Task: estimate the HSE06 result for triclinic zinc palladium oxide (Zn15PdO16) (P1).
Answer: calculated band gap 1.9 eV

Task: estimate the r2SCAN result for CdInF5 (C2/c).
Answer: calculated band gap 4.1 eV

Q: What does HSE06 give for orthorhombic ZnAlON (Pmc21)?
A: The calculated band gap is 3.4 eV.

Task: estimate the HSE06+D3 result for wurtzite magnesium selenide (P63mc).
Answer: calculated band gap 3.8 eV
Experiment gives MgSe (zinc blende, F-43m) a band gap of 4.05 eV (300 K).

Task: estimate the HSE06 result for orthorhombic zinc platinum oxide (ZnPt3O6) (Cmmm).
Answer: calculated band gap 1.2 eV

Task: estimate the HSE06 result for tetragonal potassium copper telluride (KCuTe2) (P42/ncm).
Answer: calculated band gap 1.2 eV

Q: What does HSE06 give for orthorhombic bismuth oxysulfide (Pnnm)?
A: The calculated band gap is 1.6 eV.

Q: What does r2SCANh give for Cu2ZnSnTe2Se2 (C2)?
A: The calculated band gap is 0.6 eV.

Q: What does HSE06 give for triclinic Cu12IrO4(PO4)3 (P1) (remark: without spin-orbit coupling)?
A: The calculated band gap is 0.1 eV.

Q: What does HSE06 give for Zn5Se4S (I-4)?
A: The calculated band gap is 2.6 eV.
As measured, ZnS0.2Se0.8 (P63mc) has a band gap of 2.84 eV (nanostructure, UV-vis absorption edge).

Task: estimate the HSE06 result for monoclinic LaWBO6 (P21).
Answer: calculated band gap 5.5 eV

Task: estimate the G0W0 with spin-orbit coupling result for tetragonal ordered Hg0.5Cd0.5Te (P-4m2).
Answer: calculated band gap 0.5 eV

Task: estimate the r2SCAN result for monoclinic Cs3BP2 (C2/c).
Answer: calculated band gap 2.1 eV

Task: estimate the r2SCAN result for trigonal lutetium yttrium gallium oxide (Lu8Y7GaO24) (P-3m1).
Answer: calculated band gap 3.1 eV

Task: estimate the r2SCAN+U+rVV10 result for Na2FeCl4 (Pbam).
Answer: calculated band gap 3.5 eV

Task: estimate the r2SCAN+rVV10 result for cubic intermetallic RhSn (P213) (treated as non-magnetic).
Answer: calculated band gap 0.0 eV